First-principles data

Within r2SCAN, tetragonal Sc3Cu2Al (P4/mmm) is found to have a mean atomic volume of 17.8 Å3/atom.
Within r²SCAN+rVV10, 1T-platinum disulfide is found to have a mean atomic volume of 18.7 Å3/atom. When it is measured, the volume is 18.26 Å³/atom (diffraction).